Calculated properties

vdW-DF-cx gives Mg3Pd4In2 (P-3m1, no. 164) a density of states N(E) averaged over approximately EF ± 0.2 eV of 0.354 states/eV per atom.
TM predicts that MoFe4Au (F-43m) (remark: doubtful) has a density of states N(E) averaged over approximately EF ± 0.2 eV of 0.688 states/eV per atom, a degree of spin polarisation around EF of 4.57 % and a maximum local spin moment of 1.864 Bohr magnetons.
DFT-PBEsol gives Ag3InSn3Bi (Pmm2) (at 4.5 GPa) a density of states N(E) averaged over approximately EF ± 0.2 eV of 0.340 states/eV per atom.
WC predicts that Zn2Pd6B (Fm-3m, no. 225) has a density of states N(E) averaged over approximately EF ± 0.2 eV of 0.530 states/eV per atom.
SCAN predicts that YO3 (Cmcm, no. 63) has a density of states N(E) averaged over approximately EF ± 0.2 eV of 0.154 states/eV per atom.
DFT-PBEsol predicts that Sr2CoCuP2 (P-6m2, no. 187) has a density of states N(E) averaged over approximately EF ± 0.2 eV of 0.647 states/eV per atom.
r2SCAN+rVV10 gives ZrTiV3Pt (R3m, no. 160) a density of states N(E) averaged over approximately EF ± 0.2 eV of 0.808 states/eV per atom.
DFT-PBEsol predicts that FeZnPb2O6 (R3, no. 146) (uniaxially strained by +1.5% along [0001]) has a density of states N(E) averaged over approximately EF ± 0.2 eV of 0.243 states/eV per atom, a degree of spin polarisation around EF of -42.15 %, a maximum local spin moment of 3.642 Bohr magnetons, a total energy per atom referenced to zero strain of 0.904 meV/atom and a tension-positive uniaxial stress of 1.793 GPa.
DFT-PBEsol gives Heusler Ni2CuSn (ε_biax = -3% in the (111) plane, all other strains zero) a density of states N(E) averaged over approximately EF ± 0.2 eV of 0.496 states/eV per atom, a Fermi-surface average of vF of 6.575 10⁵ m/s, a total energy per atom referenced to zero strain of 32.39 meV/atom and an average in-plane stress (σxx + σyy)/2 (tensile > 0) of -14.66 GPa.
DFT-HSE06 gives Cu8Ga (I4/mmm, no. 139) a density of states N(E) averaged over approximately EF ± 0.2 eV of 0.241 states/eV per atom.
HISS gives CoAu2CuSn4 (P3m1, no. 156) a density of states N(E) averaged over approximately EF ± 0.2 eV of 0.316 states/eV per atom.
MS2 predicts that Zr3PtNiMnAl3 (P-6) (remark: doubtful) has a density of states N(E) averaged over approximately EF ± 0.2 eV of 0.631 states/eV per atom.
DFT (LDA) predicts that Ti3HfC4 (Cmmm, no. 65) (biaxial ε∥ = -1%, (001) plane) has a density of states N(E) averaged over approximately EF ± 0.2 eV of 0.153 states/eV per atom.
DFT (LDA) gives RhCu3 (I4/mmm, no. 139) (shear strain of +3.6% between the [100] and [001] directions) a density of states N(E) averaged over approximately EF ± 0.2 eV of 0.697 states/eV per atom and a Fermi-surface average of vF of 2.182 10⁵ m/s.
HSEsol gives CaNi2AlGa (I-4m2, no. 119) a density of states N(E) averaged over approximately EF ± 0.2 eV of 0.414 states/eV per atom.
Experimentally, FeCo2Si (L2_1 full Heusler, Fm-3m) has an ordered moment of 2.6 μB (for Fe, 300 K, XMCD at L2). PBEsol+SOC gives FeCo2Si (P4/mmm, no. 123) a density of states N(E) averaged over approximately EF ± 0.2 eV of 0.796 states/eV per atom, a maximum local spin moment of 2.645 Bohr magnetons and a largest single-atom μ_orb (magnitude) of 0.064 Bohr magnetons.